Computed values

hexagonal Si₂S (101̄3) surface (P6₃/mmc)
functional: r2SCAN+rVV10
remark: perhaps lowered by a distortion
surface energy σ: 0.65 J m⁻²

Ni5Te4 (I4/m)
functional: r2SCAN
E_f: -0.12 eV per atom

Cu2CdSiS4 (Pmn21)
functional: an optimally tuned hybrid (PBE-based)
tuned short-range Fock exchange fraction α: 25.5 %
quadratic spread of the Wannier function used to tune the functional: 3.96 Å²

tetragonal AgHg₂GaTe₄ (I4̄)
functional: HSE06+D3
theoretical smallest valence-to-conduction band separation at the same k-point: 0.62 eV
theoretical E_gap with SO coupling: 0.34 eV
ρ_calc: 7.23 g/cm³
energy above the lowest-energy combination of other phases: 8 meV/atom

cubic Zn₃P₂ (Ia3̄)
functional: r2SCAN
V/N: 18.2 Å³/atom
experiment: Zn3P2 (P42/nmc): volume 18.59 Å³/atom (diffraction)

trigonal Ge₂As₂Te₅ (P3̄m1)
functional: HSE06 with spin-orbit coupling
HSE06 spin splitting at the conduction band minimum: 0.000 meV
E_g (HSE06+SOC): 0.23 eV
VB-edge spin splitting Δ_v from HSE06: 0.000 meV
HSE06 linear spin-splitting constant α_VBM: 0.00 eV Å
linear spin-splitting coefficient at the conduction band minimum (HSE06): 0.00 eV Å
difference between the minimum direct gap and the fundamental gap (HSE06+SOC): 0.02 eV

CaTaN2 (R-3m)
functional: PBEsol
K_0: 215 GPa

hexagonal GaAl₁₁O₁₇ (P6₃/mmc)
functional: r2SCAN
E_f: -3.13 eV per atom